Calculated properties

MgMnCo4 [F-43m]
functional: r²SCAN
mean atomic volume: 13 A^3/atom

MoN [P63/mmc]
functional: r²SCAN
mean atomic volume: 10 A^3/atom
expt.: MoN (P63mc): volume 10.01 Å³/atom (diffraction)

Ti4Cr2Ge5 [Ibam]
functional: PBEsol
mean atomic volume: 14 A^3/atom

NH3 [P213]
functional: r2SCAN+rVV10
mean atomic volume: 7 A^3/atom

Tb3ThC2 [R-3m]
functional: optB86b-vdW
mean atomic volume: 23 A^3/atom

LiMo3O(PO4)3 [P21/m]
functional: r2SCAN+U
mean atomic volume: 13 A^3/atom

Mn3Fe2Si3 [P63/mcm]
functional: r²SCAN
mean atomic volume: 12 A^3/atom

β-TiCu3
functional: r²SCAN
mean atomic volume: 13 A^3/atom

Zr3Ir [I-42m]
functional: r²SCAN
mean atomic volume: 21 A^3/atom
expt.: volume 20.59 Å³/atom (diffraction)

EuIr2Al2 [P4/nmm]
functional: r²SCAN
mean atomic volume: 18 A^3/atom

LiAgO [I4/mmm]
functional: r²SCAN
mean atomic volume: 13 A^3/atom

ScZnAl [P63/mmc]
functional: r²SCAN
mean atomic volume: 18 A^3/atom